Computed values

Formula; Symmetry; Case; measured; Method; Cell volume per atom [Å³/atom]
tetragonal Ti2ZrC3; #139; -; -; optB88-vdW; 11.3
fluorite-type CoSi2; #225; -; volume = 12.87 Å³/atom (diffraction); r2SCAN meta-GGA; 12.5
trigonal MgGeP2; #156; -; -; DFT (PBE); 23.1
orthorhombic HInO2; #31; -; volume = 9.80 Å³/atom (diffraction); PET-OMat-S (machine-learned potential); 10.4
B2 MgAu; -; -; volume = 17.48 Å³/atom (diffraction); DFT (PBEsol); 17.3
cubic CdS; #216; -; volume = 24.81 Å³/atom (diffraction); DFT (PBEsol); 24.8
fluorite-type PtAl2; #225; at 3 GPa; PtAl2 (Fm-3m) at ambient pressure: volume = 17.20 Å³/atom (diffraction); EAM (force field); 16.5
AuCu3-type YIn3; -; -; volume = 24.33 Å³/atom (diffraction); PET-MAD-S 1.6 (machine-learned potential); 24.5
hcp Hf; -; at 3 GPa; Hf (P63/mmc) at ambient pressure: volume = 22.38 Å³/atom (diffraction); MS2; 21.1
α-Pt2Si; -; -1% biaxial strain in the (001) plane; unstrained Pt2Si (I4/mmm): volume = 15.49 Å³/atom (diffraction); DFT (PBE); 15.8
cubic InAl; #227; -; -; DFT (PBEsol); 21.6
α-Zr; P63/mmc; -1.2% uniaxial strain along [11-20]; unstrained Zr (P63/mmc): volume = 23.28 Å³/atom (diffraction); r2SCAN meta-GGA; 23.4
cubic LuRu2Sn; #225; -; -; DFT-LDA; 16.4
B2 HfRu; Pm-3m; -; volume = 16.77 Å³/atom (diffraction); r2SCAN meta-GGA; 16.9
tetragonal InAl2Sb3; #119; -; -; DFT (PBE); 32.0
tetragonal Ca2ZnN2; #139; -; volume = 16.26 Å³/atom (diffraction); PET-MAD-S 1.6 (machine-learned potential); 15.9
InGaAlP3; P3m1; -; -; GFN1-xTB (tight binding); 23.2
zincblende ZnSe; -; +2% biaxial strain in the (110) plane; unstrained ZnSe (F-43m): volume = 22.76 Å³/atom (diffraction); Stillinger-Weber (force field); 23.3
Al3PSb2; P3m1; -; -; vdW-DF-C09; 26.7
trigonal GaAlN2; #156; -; -; PET-OMAD-S (machine-learned potential); 10.9
perovskite-type ScRh3B; -; -; volume = 13.56 Å³/atom (diffraction); DFT (PBEsol); 13.5
orthorhombic MoPt; #51; +1.5% biaxial strain in the (010) plane; -; DFT (PBE); 15.7
D022 TiAl3; #139; -2% uniaxial strain along [110]; -; DFT (PBE); 15.7
tetragonal Li2CN2; #139; at 9 GPa; Li2CN2 (I4/mmm) at ambient pressure: volume = 11.78 Å³/atom (diffraction); DFT (PBEsol); 10.1
CdO; Fm-3m; -1.5% biaxial strain in the (111) plane; unstrained CdO (Fm-3m): volume = 12.95 Å³/atom (diffraction); SevenNet-0 (machine-learned potential); 13.5
fluorite-type TiH2; -; at 4.5 GPa; TiH2 (Fm-3m) at ambient pressure: volume = 7.42 Å³/atom (diffraction); MACE-MPA-0 (machine-learned potential); 6.9
cubic Ba2ClF3; #224; -; -; DFT-LDA; 22.3
tetragonal Hg3STe2; #119; -; -; PET-OMAD-S (machine-learned potential); 31.3
rhombohedral MgSiO3; #167; -; MgSiO3 (Pbca): volume = 10.42 Å³/atom (diffraction); r2SCAN meta-GGA; 10.4
Zr3Al; Pm-3m; at 8 GPa; Zr3Al (Pm-3m) at ambient pressure: volume = 21.18 Å³/atom (diffraction); DFT-LDA; 18.5
cubic K3Bi; -; -; K3Bi (P63/mmc): volume = 45.17 Å³/atom (diffraction); DFT-LDA; 36.0
trigonal Ru2CuNi; #156; -; -; DFT (PBE); 13.0